DFT results

wurtzite indium monoarsenide / SevenNet-0 (machine-learned potential) / average volume per atom: 29.6 Å³/atom; vs observed: InAs (F-43m): volume 27.79 Å³/atom (diffraction)
Pd2NCl in P-4m2 / DFT (PBEsol) / average volume per atom: 14.9 Å³/atom
KW3O9 in P6mm, +2.4% uniaxial strain along [0001] / DFT (PBE) / average volume per atom: 14.6 Å³/atom
ordered SnS0.5Se0.5 in R-3m / DFT (r2SCAN) / average volume per atom: 25.9 Å³/atom
HfZrTi2Si4 in Pm, +1% biaxial strain in the (001) plane / PET-OMat-S (machine-learned potential) / average volume per atom: 16.5 Å³/atom
Sr2YTaF12 in C222 / PET-MAD-S 1.6 (machine-learned potential) / average volume per atom: 14.1 Å³/atom
Ga4NPAs2 in I-4, +1% biaxial strain in the (001) plane / DFT (PBEsol) / average volume per atom: 18.8 Å³/atom
ZrNbCN in P4mm, +3% uniaxial strain along [001] / DFT (r2SCAN) / average volume per atom: 12.0 Å³/atom
CsMn2P2 in I4/mmm, -0.75% biaxial strain in the (110) plane / DFT (PBE) / average volume per atom: 21.3 Å³/atom; vs observed: unstrained CsMn2P2 (I4/mmm): volume 23.87 Å³/atom (diffraction)
TaMo3S8 in P-6m2, +4.5% uniaxial strain along [0001] / PBE+D3(BJ) / average volume per atom: 18.4 Å³/atom
Y3Cr6Co7C2 in P6/mmm / DFT (PBE) / average volume per atom: 13.1 Å³/atom
EuSnNSb in P3m1 / SevenNet-0 (machine-learned potential) (remark: doubtful: it relaxed to a cell whose proportions differ from the given one's by over 8%) / average volume per atom: 24.4 Å³/atom
La3RuAl2O9 in Cmmm / DFT (PBEsol) / average volume per atom: 11.2 Å³/atom
NaPbI3 in Pm-3m / DFT (PBEsol) / average volume per atom: 47.7 Å³/atom
W3Mo5N8 in P-6m2, -0.75% uniaxial strain along [0001] / PET-OMAD-S (machine-learned potential) / average volume per atom: 9.9 Å³/atom
vacancy-ordered double perovskite cesium chlorostannate in Fm-3m, -1% biaxial strain in the (110) plane / DFT (PBE) / average volume per atom: 34.2 Å³/atom; vs observed: unstrained Cs2SnCl6 (Fm-3m): volume 30.78 Å³/atom (diffraction)